Computed values

| compound | symmetry | case | lab value | method | cell volume per atom [A^3/atom] |
|---|---|---|---|---|---|
| zinc blende aluminum antimonide | - | ε_biax = -1% in the (111) plane | unstrained AlSb (F-43m): volume 28.86 Å³/atom (diffraction) | DFT (PBEsol) | 29 |
| Ba2STe | R-3m | - | - | SOGGA | 36 |
| ordered WAl0.5Ga0.5S4 | Cm | - | - | PET-OMat-S (machine-learned potential) | 19 |
| Nb2Se5 | C2/c | - | - | r2SCAN meta-GGA | 25 |
| FrKCl2 | R-3m | - | - | HSE06 hybrid DFT | 39 |
| Al3GaN4 | P-43m | - | - | PET-MAD-S 1.6 (machine-learned potential) | 11 |
| zinc blende indium phosphide | F-43m | under uniaxial strain of +1.6% in the [110] direction | unstrained InP (F-43m): volume 25.41 Å³/atom (diffraction) | DFT (PBEsol) | 26 |
| C4O6 | P2_1/c | - | - | rVV10 | 11 |
| palladium sulfide | P4_2/mmc | - | PdS (P42/m): volume 17.07 Å³/atom (diffraction) | PET-OMAD-S (machine-learned potential) | 18 |
| KPtO6I | P312 | ε_biax = +1.5% in the (11-20) plane | - | SCAN+rVV10 | 16 |
| Au5Al3 | P4/mmm | - | - | r2SCAN meta-GGA | 16 |
| Ba2Al3GaTe8 | P-42m | - | - | PET-OMAD-S (machine-learned potential) | 34 |